| formula | symmetry | case | theory | remark | result | lab value |
|---|---|---|---|---|---|---|
| K4OI2 | I4/mmm | - | HSE06 hybrid DFT | - | calculated lowest direct bandgap 2.49 eV | - |
| CdSbP | C2 | - | HSE06 with spin-orbit coupling where it matters, averaged at 300 K, over all directions | - | ⟨mh*⟩ (HSE06) 0.20 m_e | - |
| Ti3Pd | Pm-3n | - | r2SCAN meta-GGA | the magnetic order is undecided | magnetization M 0.13 μ_B/atom | - |
| NaHg2O2I | P6222 | - | r2SCAN+rVV10 | - | magnetization M 0.00 μ_B/atom | - |
| Mn3Si | Fm-3m | - | r2SCAN meta-GGA | - | ΔE for the lowest-energy site swap of two unlike atoms 1.42 eV | - |
| Mg14CdAl | P-6m2 | - | r2SCAN meta-GGA | - | contribution of {0001} to the surface area of the equilibrium crystal shape (ECS) 24.3 % | - |
| NaLaNi | Cmcm | - | r2SCAN meta-GGA | - | formation energy from the elements -0.13 eV/atom | - |
| P2S3 | P21/c | - | r2SCAN+rVV10 | - | volume per atom 22.6 Å³ per atom | - |
| Sc2Ta2C3 | C2/m | - | r2SCAN meta-GGA | - | magnetization M 0.00 μ_B/atom | - |
| BaScO3 | Pm-3m | V_O^× defect | r2SCAN meta-GGA | - | change in total cell magnetization due to one vacancy -2 μ_B | - |
| Cu2ZnGeSe2S2 | Pmn21 | - | r2SCAN meta-GGA | - | ρ 5.03 g/cm³; signed distance to the hull of all other phases (positive above) 7 meV atom⁻¹; E_coh 3.50 eV/atom | - |
| Sc6Co5Ru | Immm | - | r2SCAN meta-GGA | - | bulk elastic modulus 105 GPa | - |
| TlIn7Te4Se16 | I-4 | - | r2SCAN+rVV10 | - | magnetization M 0.00 μ_B/atom | - |
| ErFeB | P4/nmm | - | r2SCAN+rVV10 | 4f moments left out; the magnetic order is undecided | highest magnetic moment on any atom 1.76 μ_B; saturation magnetization 0.00 T; spin polarization ratio at the Fermi energy (absolute value) 0.00 %; min(E_non-FM) − EFM -1 meV per magnetic atom | - |
| Tl2S3 | P61 | - | r2SCAN meta-GGA | - | magnetization M 0.00 μ_B/atom | - |
| BaTeS3 | Pnma | (001) facet | r2SCAN+rVV10 | - | E_surf 0.41 J m⁻² | - |
| Mg3In2O6 | Pmc21 | - | r2SCAN meta-GGA | - | ρ 5.49 g/cm³; signed distance to the hull of all other phases (positive above) 116 meV atom⁻¹; E_coh 4.80 eV/atom | - |
| RbBeBr3 | C2/m | - | r2SCAN+rVV10 | - | ρ 3.77 g/cm³; signed distance to the hull of all other phases (positive above) -4 meV atom⁻¹; E_coh 3.37 eV/atom | - |
| Ag2InGaTe2Se2 | C2 | V_Ag^× defect, Ag-rich chemical potentials | r2SCAN+rVV10 | - | E_form 0.51 eV | - |
| Nb3Ga | P42/n | - | r2SCAN meta-GGA | - | bulk elastic modulus 172 GPa | Nb3Ga (Pm-3n): bulk modulus = 198 GPa (powder) |
| NaNb8O14 | Pbam | - | r2SCAN meta-GGA | - | ρ 5.84 g/cm³; signed distance to the hull of all other phases (positive above) 24 meV atom⁻¹; E_coh 6.66 eV/atom; total density of states (TDOS) at EF 0.17 per eV per atom | - |
| Pb4GeTeS4 | R3m | - | HSE06 with spin-orbit coupling | - | minimum direct gap minus fundamental gap from HSE06 with spin-orbit coupling 0.00 eV | - |
| Cr2NbO6 | P42/mnm | - | r2SCAN+U | - | calculated energy band gap 0.00 eV | - |
| Er7PtS5 | Cmcm | - | r2SCAN meta-GGA | - | shear modulus 51 GPa; E-modulus 130 GPa | - |
| AlSiCN | Pmc21 | (160) facet | r2SCAN meta-GGA | - | E_surf 2.60 J m⁻² | - |
| Ag2CuPO4 | P1 | - | HSE06 hybrid DFT | - | calculated lowest direct bandgap 2.22 eV | - |
| Ba5Bi5O13 | C2 | (001) facet | r2SCAN meta-GGA | perhaps lowered by a distortion | E_surf 0.50 J m⁻² | - |
| rock-salt InN | Fm-3m | - | r2SCANh | - | calculated energy band gap 1.09 eV | InN (wurtzite, P63mc): band gap = 0.69 eV (298 K) |
| YS2 | P21/c | - | DD-RSH-CAM with spin-orbit coupling | - | calculated energy band gap 1.19 eV | - |
| Cr4GaAlC2 | P-6m2 | (10-10) facet | r2SCAN meta-GGA | - | E_surf 1.86 J m⁻² | - |
| CdBe4Te5 | I-4 | elements: metals | r2SCAN meta-GGA | - | ΔE for the lowest-energy site swap of two unlike atoms 0.31 eV | - |
| SrCeO3 | R-3 | - | DD-r2SCANH with spin-orbit coupling | - | calculated energy band gap 4.93 eV | - |